DFT results

With linear response in r²SCAN, we obtain for rhombohedral Zn3RuHo2 (space group R-3m) an electron-phonon mass enhancement parameter λ of 0.46. Calculations on K2Mg2O3 (space group P21/c) with r²SCAN yield an E_f of -2.2 eV per atom. With r²SCAN+rVV10, we obtain for trigonal Sc2NH (space group P3m1) a rigidity modulus of 85 GPa and a modulus of elasticity of 209 GPa. With Boltzmann equation in the hybrid HSE06, we obtain for ZnSnAsP (space group I212121) a relative coherence contribution to the lattice thermal conductivity at 300 K (BTE, HSE06) of 0.00 %, a ratio of largest to smallest principal lattice thermal conductivity at 300 K from the phonon Boltzmann equation at the HSE06 level of 1.07, a min. principal κ_L (300 K, BTE, HSE06) of 21.95 W/m·K, an average phonon broadening relative to mode frequency at 300 K from the BTE with the HSE06 hybrid functional of 0.80 % and an average lattice thermal conductivity at 300 K (HSE06) of 22.46 W/m·K. Experiment gives ZnSnAsP (alloy, I-42d) a thermal conductivity of 2.3 W/(m K) (300 K, flash thermal diffusivity).